SevenNet-l3i5 (machine-learned potential) gives calcium strontium zirconium oxide (Ca₂SrZr₃O₉) (P4/mmm, #123) an average volume per atom of 15 Å³ per atom. PET-OMAD-S (machine-learned potential) predicts that orthorhombic Cu₃LaBa₂O₇ (-1.5% equibiaxial strain in (001)) has an average volume per atom of 13 Å³ per atom. optB88-vdW gives VMoS2Se2 (P3m1) (+1.5% biaxial strain in the (0001) plane) a magnetic moment per atom of 0.1 μ_B/atom. MACE-MPA-0 (machine-learned potential) predicts that Fe₁₄CoNi intermetallic (Cmmm, #65) has an enthalpy of formation of 0.0 eV atom⁻¹. rigid-ion Morse (force field) predicts that TiGeO₄ (P-42₁m, #113) (-0.75% equibiaxial strain in (001)) has an average volume per atom of 10 Å³ per atom. MACE-MPA-0 (machine-learned potential) predicts that barium calcium zirconium oxide (BaCaZr₂O₆) (Pm, #6) (remark: doubtful) has an average volume per atom of 15 Å³ per atom. DFT-PBEsol predicts that lead hafnium zirconium oxide (Pb₃HfZrO₇) (I4mm, #107) has an average volume per atom of 15 Å³ per atom. DFT-PBE predicts that hafnium tantalum silicide (HfTaSi) (Pnma, #62) (remark: doubtful: it includes the strain energy of another functional's geometry) has an enthalpy of formation of -0.7 eV atom⁻¹. DFT-PBEsol gives magnesium hafnium tantalum oxide (MgHfTa₂O₈) (P2, #3) a ρ of 8.325 g/cm3, a mean NN distance of 1.953 Å, a unit-cell edge length a of 4.778 Å, a b-axis lattice constant of 5.694 Å, a lattice parameter c of 5.081 Å and a conventional unit cell angle β of 91.34 deg. In the lab, InGaO3 (β-Ga2O3 type, C2/m) shows a band gap of 3.3 eV (approximate). vdW-DF-C09 predicts that indium gallium oxide (InGaO₃) (Cm, #8) has a computed bandgap energy of 1.4 eV. DFT-PBE predicts that iridium boride (Ir₅B₄) (P6₃/mmc, #194) (remark: doubtful: it includes the strain energy of another functional's geometry) has an enthalpy of formation of -0.2 eV atom⁻¹. DFT-PBEsol gives zinc hafnium tin oxide (Zn₂HfSnO₆) (R3, #146) (remark: without LO-TO splitting) a top zone-centre optical mode of 720 cm-1. Experimentally, unstrained InAs (F-43m) has a volume of 27.79 Å³/atom (diffraction). SCAN gives zinc-blende InAs (-3% equibiaxial strain in (001)) an average volume per atom of 27 Å³ per atom. DFT-PBEsol predicts that lithium manganese nitride (Li₂MnN₂) (P-3m1, #164) has a lowest optical-branch frequency at the BZ center (negative for an imaginary mode) of 315.0 cm-1. MACE-MPA-0 (machine-learned potential) predicts that PbScO3 (Pm-3m) has an enthalpy of formation of -2.1 eV atom⁻¹. DFT-PBE gives neodymium iron silicide (NdFe₉Si₄) (I4/mcm, #140) an enthalpy of formation of -0.4 eV atom⁻¹.